DFT results

Crystal & Space group & System & Theory & Remark & Average volume per atom [A^3/atom] & measured \\
\hline
monoclinic TiSnSe2Te2 & No. 10 & - & r²SCAN+D3(BJ) & - & 27.5 & - \\
trigonal Cd4S2SeTe & No. 156 & -3% [0001] uniaxial strain & DFT-LDA & - & 27.1 & - \\
cubic CaGeTe2 & No. 227 & - & DFT (PBEsol) & - & 28.7 & - \\
tetragonal Mo3Ga2 & No. 127 & - & PET-OMat-S (machine-learned potential) & - & 15.4 & - \\
cubic Ni3Sb & No. 221 & - & revTPSS & - & 12.4 & Ni3Sb (Pmmn): volume = 13.02 Å³/atom (diffraction) \\
orthorhombic Ta2Ir5Co & No. 38 & - & PET-OMat-S (machine-learned potential) & - & 14.7 & - \\
trigonal TaFe2P2 & No. 164 & - & SevenNet-l3i5 (machine-learned potential) & - & 13.4 & - \\
Au5In4Bi & P3m1 & - & r2SCAN meta-GGA & - & 23.5 & - \\
orthorhombic La2NiSb & No. 62 & - & HSE06 hybrid DFT & - & 27.7 & - \\
sulvanite Cu3VS4 & - & - & revTPSS & - & 19.3 & volume = 19.59 Å³/atom (diffraction) \\
tetragonal La2Pd3CuSi4 & No. 115 & - & r2SCAN meta-GGA & - & 18.1 & - \\
trigonal HfTiAsSb & No. 156 & P3m1 ordered phase, 38% dissimilar pairs & r2SCAN meta-GGA & - & 20.6 & - \\
tetragonal MgTaRu2 & No. 123 & - & DFT (PBEsol) & - & 15.1 & - \\
tetragonal RuCo4 & No. 87 & - & PET-OMat-S (machine-learned potential) & - & 11.4 & - \\
tetragonal La3LuIn4 & No. 123 & - & PET-OMat-S (machine-learned potential) & - & 29.6 & - \\
monoclinic Y2Mo2C3 & No. 12 & - & PET-MAD-S 1.6 (machine-learned potential) & - & 15.1 & - \\
rhombohedral ZnAl2SnO6 & No. 146 & - & MACE-MPA-0 (machine-learned potential) & - & 10.1 & - \\
Zn5MnPt6 & Immm & - & HSE06 hybrid DFT & not the ground state & 14.4 & - \\
tetragonal CuAgB2S4 & No. 82 & - & DFT (PBEsol) & - & 14.8 & - \\
gray arsenic & No. 166 & (0001) plane strained biaxially by -2.4% & DFT-LDA & doubtful: it relaxed to a cell whose proportions differ from the given one's by over 8% & 20.0 & unstrained As (R-3m): volume = 21.30 Å³/atom (4 K, diffraction) \\
Mg4MnSTe4 & I-4 & - & r2SCAN meta-GGA & - & 30.8 & - \\
tetragonal Fe2Ni9Pb & No. 123 & - & DFT (PBEsol) & - & 11.5 & - \\
hexagonal MoCu5 & No. 189 & - & HISS & - & 12.4 & - \\
cubic xenon & No. 229 & - & rVV10 & - & 55.5 & - \\